First-principles data

Compound  Space group  Functional  Volume [Å³/atom]  experiment
RbCuH2  P4/mmm  r2SCAN meta-GGA  19  -
PuNi3-type Co₃Gd  -  r2SCAN meta-GGA  15  -
calcium carbodiimide  R3̄m, no. 166  r2SCAN+rVV10  14  volume 14.54 Å³/atom (diffraction)
Pd2Pt2SeS3  P-4m2  r2SCAN+rVV10  19  -
AuBaGe  P6₃/mmc, no. 194  DFT (PBE)  29  -
Sc3CoC4  Immm  r2SCAN meta-GGA  11  volume 11.11 Å³/atom (293 K, diffraction)
ZnMgSr₂F₈  Cm, no. 8  r2SCAN+rVV10  13  -
PbAuSr  F4̄3m, no. 216  r2SCAN meta-GGA  31  -